DFT results

When the (001) surface of CrSi (P213) (11.4 Å film) is calculated with PBEsol (remark: doubtful), the γ_surf is 2.54 J/m^2. When a freestanding sheet of ordered Mo0.5W0.5Te2 is calculated with PBEsol, the mean distance to the closest neighbouring atom is 2.734 Å, the vertical height h between the lowest and highest atoms is 4.169 Å, the average bond length from Mo to its 8 closest atoms is 2.775 Å and the average bond length from W to its 8 closest atoms is 2.774 Å. When RuNiGe2 (No. 31) is calculated with r2SCAN, the unit cell dimension a is 3.166 Å, the unit cell dimension b is 5.590 Å and the lattice constant c is 6.372 Å. When a neutral Ge vacancy (V(Ge)) in ordered Ge0.125Si0.875 (No. 146) (32-atom host supercell, Si-rich regime) is calculated with PET-MAD-S 1.6 (machine-learned potential), the E_form is 3.77 eV. When Ta2WCN2 (Amm2) is calculated with PBEsol, the heat of formation is -0.91 eV per atom. We ran PBEsol on the (010) surface plane of NaLiH4N2 (No. 43) (t_film = 10.5 Å) and found that its γ_surf is 0.22 J/m^2. We ran EAM (force field) on Mg5Au (R32) and found that its cell volume per atom is 21.3 Å³ per atom. We ran PET-OMat-S (machine-learned potential) on a neutral Ge vacancy (V(Ge)) (site 2 of 5) in ordered Si0.5Ge0.5 (No. 1) (30-atom host supercell, Ge-rich regime) (remark: doubtful: a label or description may not fit the structure that was computed) and found that its E_form is 2.83 eV. We ran PBEsol on a neutral N vacancy (V(N)) (site 4 of 6) in Ga5AlN6 (No. 156) (simulation box of 48 atoms) (remark: doubtful) and found that its net spin magnetization integrated over the cell is 0.153 Bohr magnetons and its largest atomic spin magnetic moment is 0.019 Bohr magnetons. We ran PBE on a neutral Ru vacancy (V(Ru)) (next to 8 Ru and 6 Si) in Ru5Si3 (No. 55) (32-atom host supercell, Si-rich regime) and found that its E_form is 1.25 eV. We ran HSE06 on the (001) surface plane of CsI3 (No. 62) (t_film = 10.5 Å) and found that its conduction band minimum below the vacuum level is 3.94 eV. We ran r2SCAN on Pd4Pt2Ge3 (No. 38) and found that its heat of formation is -0.51 eV per atom. We ran optB88-vdW on a sheet of α-SnO (P4/nmm) (3 layers) and found that its cleavage energy E_cl is 0.48 J/m^2. When Ga3AlAs4 (R3m) is calculated with LDA (remark: doubtful: it includes the strain energy of another functional's geometry), the heat of formation is -0.37 eV per atom. We ran TASK on a neutral Si vacancy (V(Si)) (site 8 of 9) in ordered Ge0.1Si0.9 (No. 8) (simulation box of 30 atoms) and found that its calculated E_gap (HOMO-LUMO) is 0.000 eV. We ran MACE-MPA-0 (machine-learned potential) on C replacing N (C(N)) (site 4 of 4) in AlBN2 (No. 160) (site fraction 1/16) and found that its substitutional energy is 2.27 eV. When ordered Ta0.5Nb0.5Se4 (No. 89) is calculated with PET-OMat-S (machine-learned potential), the heat of formation is -0.53 eV per atom. We ran PET-OMAD-S (machine-learned potential) on In2GaAlN4 (No. 6) and found that its transverse acoustic velocity v_T in polycrystalline form is 3.508 km s⁻¹ and its θ_D^el is 495.2 K. When the (010) surface plane of GeSi2N4 (No. 11) (t_film = 4.4 Å) is calculated with PBEsol, the VBM depth below vacuum is 5.98 eV. We ran HSE06@PBE on the (10-10) surface of wurtzite GaN (P63mc) (8.3 Å film) and found that its conduction band minimum below the vacuum level is 3.68 eV. Measurements on the (10-10) surface of GaN (P63mc) find an electron affinity of 4.06 eV ((10-10) face, scanning tunnelling spectroscopy in vacuum). When the (110) surface plane of Au3CuIn2 (No. 99) (t_film = 5.0 Å) is calculated with WC (remark: doubtful), the density of states within about 0.2 eV of the Fermi energy is 0.362 states/eV per atom. We ran PBEsol on a freestanding sheet of Mg2Fe2Cl2I5Br and found that its magnetization M is 0.67 μB/atom. When Y6Tl2SiC (No. 225) is calculated with PET-MAD-S 1.6 (machine-learned potential), the B_0 is 69 GPa. We ran r2SCAN on Cu replacing Ir (Cu(Ir)) (next to 3 Ga and 6 Th) in ThIrGa (No. 157) (site fraction 1/9) and found that its substitutional energy is 1.59 eV.